Simulation summary

## Sn3GeO8 [Immm], [010] axis strained uniaxially by +1.5%
PBE results
cell length a: 6.277 Å
lattice constant b: 6.812 Å
c-axis length: 6.744 Å
calculated density: 6.412 g/cm³
mean NN distance: 2.001 Å
d_min(Sn–first shell): 2.061 Å

## TaCr2V2N5 [R3m], at p = 4 GPa
PBE results
remark: doubtful
cell length a: 2.985 Å
c-axis length: 35.65 Å
calculated density: 8.274 g/cm³
mean NN distance: 2.067 Å
average Cr-site bond length (6 nearest neighbors): 2.076 Å

## D022 tantalum trialuminide, at p = 4 GPa
PBEsol results
cell length a: 3.793 Å
c-axis length: 8.418 Å
calculated density: 7.184 g/cm³
mean NN distance: 2.682 Å
d_min(Ta–first shell): 2.682 Å
longest Ta–neighbour distance in the first coordination sphere: 2.833 Å
lab value: TaAl3 (tI8, I4/mmm) at ambient pressure: a = 3.84 Å; TaAl3 (I4/mmm) at ambient pressure: density = 7.02 g/cm³ (298 K)

## Sn4SiC3 [Pmm2], at p = 1.5 GPa
rVV10 results
cell length a: 3.010 Å
lattice constant b: 3.525 Å
c-axis length: 14.34 Å
calculated density: 5.880 g/cm³
mean NN distance: 2.230 Å
d_min(Sn–first shell): 2.119 Å

## VCoB3 [Cmcm]
PBE results
cell length a: 3.009 Å
lattice constant b: 17.48 Å
c-axis length: 2.978 Å
lab value: a = 3.04, b = 17.55, c = 2.98 Å (diffraction, on the paper's own axes)

## RuCo2NiSi8 [Cmmm], at p = 2.5 GPa
PBEsol results
cell length a: 7.563 Å
lattice constant b: 10.93 Å
c-axis length: 3.769 Å
calculated density: 5.352 g/cm³
mean NN distance: 2.302 Å
d_min(Si–first shell): 2.271 Å

## HfW3Mo2N6 [P-3m1]
PBEsol results
cell length a: 2.855 Å
c-axis length: 17.21 Å
calculated density: 13.74 g/cm³
mean NN distance: 2.174 Å
d_min(Mo–first shell): 2.173 Å
longest Mo–neighbour distance in the first coordination sphere: 2.178 Å

## CsCu2Br3 [Cmcm], [010] axis strained uniaxially by -0.5%
r2SCAN results
cell length a: 9.677 Å
lattice constant b: 12.56 Å
c-axis length: 5.785 Å
calculated density: 4.720 g/cm³
mean NN distance: 2.671 Å
d_min(Cs–first shell): 3.678 Å
lab value: CsCu2Br3 (Cmcm): a = 9.871, b = 12.348, c = 5.813 Å (diffraction, on the paper's own axes)

## Sn3Si7 [R3m], [11-20] axis strained uniaxially by +1%
PBEsol results
cell length a: 4.075 Å
c-axis length: 49.96 Å
calculated density: 3.806 g/cm³
mean NN distance: 2.414 Å
d_min(Sn–first shell): 2.539 Å
longest Sn–neighbour distance in the first coordination sphere: 2.809 Å

## Ti2CoPtSi2 [P2_1/m]
PBEsol results
cell length a: 6.186 Å
lattice constant b: 3.713 Å
c-axis length: 7.091 Å
calculated density: 8.280 g/cm³
mean NN distance: 2.385 Å
angle β between the conventional lattice vectors a and c: 90.85 degrees

## PtNiTe2 [R3m], +1.6% biaxial strain in the (0001) plane
PBEsol results
cell length a: 3.931 Å
c-axis length: 18.80 Å
calculated density: 10.08 g/cm³
mean NN distance: 2.545 Å
d_min(Pt–first shell): 2.590 Å
longest Pt–neighbour distance in the first coordination sphere: 2.616 Å

## MgZn3O4 [Pm-3m]
PBE results
cell length a: 4.318 Å
calculated density: 5.866 g/cm³
mean NN distance: 2.159 Å